DFT results

Within PBEsol+D3(BJ), BiSI (P3m1) is found to have a V/N of 29.8 Å^3/atom. In the lab, BiSI (Pnma) shows a volume of 29.62 Å³/atom (diffraction).

Within PBEsol+D3(BJ), rock-salt NaBr (Fm-3m) is found to have a V/N of 24.7 Å^3/atom. When it is measured, the volume is 26.64 Å³/atom (diffraction).

Within MACE-MPA-0 (machine-learned potential), MgLaGa2 (P4/mmm) is found to have a bulk elastic modulus of 50 GPa.

Within PBEsol, BaSr3AsSe2I (Pm) is found to have a V/N of 33.1 Å^3/atom.

TiGeO4 (I-4m2) (+2.4% biaxial strain in the (001) plane) was studied in PBEsol (remark: doubtful), where its electron effective mass m* equals 1.02 m₀.

Lu2HfO5 (Cmcm) was studied in PBEsol, where its electron effective mass m* equals 0.46 m₀.

rock-salt TiN (Fm-3m) (-1.2% biaxial strain in the (111) plane) was studied in MEAM (force field), where its strain-induced change in total energy equals 4.765 meV per atom and its half-trace of the in-plane stress tensor (compression negative) equals -6.895 GPa.

BaMgPt2Al (I-4m2) was studied in LDA, where its formation energy per atom equals -0.84 eV/atom.

Within PBEsol, La2Ag3Al (Cm) is found to have a bulk elastic modulus of 69 GPa.

Within SCAN, ZrCuAuZn (F-43m) (remark: doubtful: it includes the strain energy of another functional's geometry) is found to have a formation energy per atom of -0.47 eV/atom.

Sc3NiCu2 (Cmmm) (+1.5% biaxial strain in the (001) plane) was studied in vdW-DF3-opt2, where its electronic density of states near the Fermi level (within about 0.2 eV) equals 0.723 states/eV per atom.

MgScGa6 (P4/mmm) was studied in r²SCAN+D3(BJ), where its electronic density of states near the Fermi level (within about 0.2 eV) equals 0.416 states/eV per atom.

BeAgAuGeS4 (I-4) was studied in HSE06, where its wavenumber of the lowest-lying optical phonon at the Brillouin zone centre (negative if imaginary) equals -38.47 1/cm.

Within PBEsol, LaYC4 (Cmmm) is found to have a lattice parameter a of 5.341 angstrom, a lattice parameter b of 6.352 angstrom, a unit-cell parameter c of 5.328 angstrom, a ρ of 5.068 g/cm3 and a mean NN distance of 1.707 angstrom.

Within PBEsol, PbZnSe2 (P63mc) (remark: without LO-TO splitting) is found to have a highest-frequency Γ mode without LO–TO splitting of 209 1/cm.

W2Mo (Fmmm) was studied in r²SCAN+SOC, where its V/N equals 15.8 Å^3/atom.

Within PBEsol, Cd3Hg3Se2Te3S (Cm) is found to have a bulk elastic modulus of 46 GPa.

TaCo2Cu (P4/mmm) was studied in HSE06, where its calculated electronic band gap equals 0.00 eV.

V2Nb2MoWP6 (R3) was studied in optB86b-vdW, where its V/N equals 14.6 Å^3/atom.

Within PBEsol0, BaCdBiF (P4/nmm) (lattice parameters set to BaMgBiF values) is found to have a calculated electronic band gap of 1.51 eV.

CaGa2Al2 (P4/nmm) was studied in r²SCAN+SOC, where its formation energy per atom equals -0.37 eV/atom.

Within PBEsol, Zr3Cu2NiGa3 (P-62m) is found to have a V/N of 15.6 Å^3/atom.

Within HISS+SOC, CaScCuTe3 (P21/m) (on the lattice of SrScCuTe3) is found to have a calculated min. direct gap of 1.130 eV.

Within PBEsol, CaAl2TiO6 (R-3) (remark: doubtful) is found to have a lattice thermal conductivity κL along c at 300 K of 4.312 W/m·K.

Within AM05, CrW2 (C2/m) (lattice parameters set to VW2 values) is found to have an electronic density of states near the Fermi level (within about 0.2 eV) of 0.613 states/eV per atom.

Within r2SCAN, A7 Sb (under biaxial strain of -1% in the (11-20) plane) is found to have a wavenumber of the lowest-lying optical phonon at the Brillouin zone centre (negative if imaginary) of 107.2 1/cm.

In4Al4NAs7 (R3m) (under an applied pressure of 3 GPa) was studied in HISS, where its calculated electronic band gap equals 0.38 eV.

PbSn4SeTe4 (I4/mmm) was studied in HISS, where its V/N equals 31.4 Å^3/atom.

Ca2BiInS5 (Cmc21) was studied in HSE06, where its calculated min. direct gap equals 2.756 eV.

ordered Sc0.5Al0.5N (P4/mmm) (under biaxial strain of +0.8% in the (001) plane) was studied in PBEsol, where its wavenumber of the lowest-lying optical phonon at the Brillouin zone centre (negative if imaginary) equals 171.1 1/cm.

BAl2InN3P (Amm2) was studied in PET-OMat-S (machine-learned potential), where its V/N equals 12.5 Å^3/atom.

Within HSE06, AlBNAs (Pmm2) is found to have a bulk elastic modulus of 142 GPa.